Task: estimate the LDA result for β-Ti3Au (Pm-3n).
Answer: energy of formation -0.45 eV/atom

Q: What does HSEsol give for PtPdAgMg (Pmmm)?
A: The computed band gap is 0.00 eV.

Q: What does r²SCAN give for LaNi2Ga2 (I4/mmm)?
A: The volume is 17.6 Å³/atom.

Task: estimate the MS-B86bl result for Lu2SiSe (P4/mmm).
Answer: energy of formation -1.17 eV/atom

Q: What does HSE06 give for Nb4Mo3Ni (Pmmm)?
A: The density of states within about 0.2 eV of the Fermi level is 0.667 states/eV per atom.

Q: What does r²SCAN give for Ag2CdGeS2Se2 (Fmm2) (remark: doubtful)?
A: The hole mass (harmonic mean over directions) is 0.262 m_e.

Q: What does r²SCAN give for ilmenite-type magnesium metagermanate?
A: The lattice constant a is 4.945 Å, the lattice constant c is 13.73 Å, the density is 4.967 g/cm³, the mean distance to the nearest neighbour is 1.897 Å, the shortest distance from Mg to its first shell of neighbours is 2.017 Å and the longest distance from Mg to its first shell of neighbours is 2.169 Å.
Experiment gives it a = 4.937, c = 13.741 Å (298 K, X-ray powder diffraction) and a density of 4.97 g/cm³ (ilmenite).

Task: estimate the PBEsol+D3(BJ) result for alpha-hexaboron monoxide (P = 6 GPa).
Answer: volume 7.0 Å³/atom
As measured, B6O (R-3m) at ambient pressure has a volume of 7.34 Å³/atom (diffraction).

Q: What does HSE06 give for NaLa2RbTe4 (P2/m)?
A: The computed smallest direct gap is 2.215 eV.

Task: estimate the mTASK result for Cs2AgRhCl6 (P-3m1) (+1% biaxial strain in the (10-10) plane).
Answer: computed band gap 1.99 eV

Q: What does PBEsol on HSE06 bands + SOC give for ordered Mg0.75Hg0.25S (P-43m)?
A: The electron mobility at 300 K (mean over directions) is 192.9 cm²/(V s), the electron mobility at 300 K (along the stress) is 192.9 cm²/(V s) and the electron mobility at 300 K (across the stress, on average) is 192.9 cm²/(V s).

Q: What does MACE-MPA-0 (machine-learned potential) give for aluminum orthoniobate (AlNbO4) (F-43m)?
A: The lowest optical phonon at the zone centre (negative if imaginary) is 48.82 cm⁻¹.

Q: What does r²SCAN give for RbK3Zn2As2H2 (Pm) (remark: without LO-TO splitting)?
A: The top optical phonon is 1313 cm-1.

Task: estimate the LDA result for CaBi2S4 (R-3m).
Answer: bulk modulus 49 GPa

Q: What does GGA-PBEsol give for NbZr2C (Cmcm) (remark: without LO-TO splitting)?
A: The top optical phonon is 508 cm-1.

Task: estimate the LDA result for RuIr (Pmma).
Answer: density of states within about 0.2 eV of the Fermi level 0.874 states/eV per atom and mean Fermi velocity 5.242 10⁵ m/s